Simulation summary

Sn2PbBaF8, two-dimensional crystal, -1.5% equibiaxial in-plane strain; HSE06 hybrid DFT; CBM depth below vacuum 1.4 eV
HfGe2Si3N8 (space group Cm), +2.4% uniaxial strain along [001], other dimensions held; PET-OMat-S (machine-learned potential); E_strain 7.173 meV/atom; uniaxial stress (tension positive) 9.161 GPa
InBr3, two-dimensional crystal; DFT (PBEsol); CBM depth below vacuum 4.2 eV
TiCo3 (space group I4/mmm); PET-OMat-S (machine-learned potential); volume per atom 12 Å3/atom; vs experiment: TiCo3 (Pm-3m): volume = 11.80 Å³/atom (diffraction)